DFT results

Mg2ScSn3 (space group Cmmm), (100) surface, 6.7 Å film / GGA-PBEsol / computed band gap 0.00 eV
(001)-oriented GaBiO3 surface (space group Pnma, orthorhombic), 10.8 Å thick film / HSE (remark: doubtful: the cells may differ in a second way, such as a distortion that only some of them made, so their differences needn't come from the stated change) / computed band gap 3.65 eV
(001)-oriented Al5Ru6Nb surface (space group Immm, orthorhombic), 19.1 Å thick film / SG4 / computed band gap 0.00 eV
(100)-oriented AlAgMg2S4 surface (space group I-42m, tetragonal), 5.7 Å thick film / HSE / computed band gap 2.56 eV
NiPtHf2Si2 (space group R3m, rhombohedral) / GGA-PBEsol / computed band gap 0.84 eV
(110)-oriented AlZr4 surface (space group I4/m, tetragonal), 14.9 Å thick film / HSE / computed band gap 0.00 eV
SrMgAg2Zn2 (space group P-3m1), (11-20) surface, 9.0 Å film / HSE / computed band gap 0.00 eV
ZnCr4V5 (space group P4/mmm, tetragonal) / HSE / computed band gap 0.00 eV
PdNbTe2 (space group P2_1/c, monoclinic), 2D sheet, layer count 2 / rVV10 / computed band gap 0.00 eV
IrRhPt4Al8 (space group P2/m) / HSE / computed band gap 0.00 eV
RuNb2Zr2 (space group R3m, rhombohedral) / MS-PBEl / computed band gap 0.00 eV
(110)-oriented Ga5CuCo4 surface (space group P4/mmm, tetragonal), 8.0 Å thick film / HSE / computed band gap 0.00 eV
Hf3ZrC2N2 (space group R3m), (11-20) surface, 6.5 Å film / HSE / computed band gap 0.00 eV
(001)-oriented PdPt2Fe3 surface (space group P2/m, monoclinic), 19.6 Å thick film / mTASK / computed band gap 0.00 eV
PtSn4S5Se5 (space group Cm, monoclinic), 2D sheet, layer count 2 / HSE06+D3(BJ) / computed band gap 1.67 eV
Mn6CN2 (space group P-31m, trigonal) / PBEsol+DMFT / computed band gap 0.00 eV
ZnRh4Sc2Ge (space group C2/m, monoclinic) / SG4 / computed band gap 0.00 eV
Cu7Pd2 (space group P-31m, trigonal) / GGA-PBEsol / computed band gap 0.00 eV
(11-20)-oriented TiAlSiN surface (space group P6_3mc, hexagonal), 7.1 Å thick film / HSE / computed band gap 0.00 eV
Hf3S5Te (space group P31m), sheet, 1 layer / HSE06+D3 / computed band gap 1.62 eV
delta-GaSe / HSE06@PBE / computed band gap 1.70 eV [experiment: GaSe (P63mc): band gap 3.5 eV (film, 1 layer, 77 K, scanning tunnelling spectroscopy)]
(110)-oriented AlMn2Ti surface (space group Fm-3m, cubic), 10.4 Å thick film / WC (remark: doubtful) / computed band gap 0.00 eV
BaPtAl2 (space group Cmcm) / HSE12s / computed band gap 0.00 eV
YNiO3 (space group Pnma), (100) surface, 11.0 Å film / GGA-PBEsol / computed band gap 0.00 eV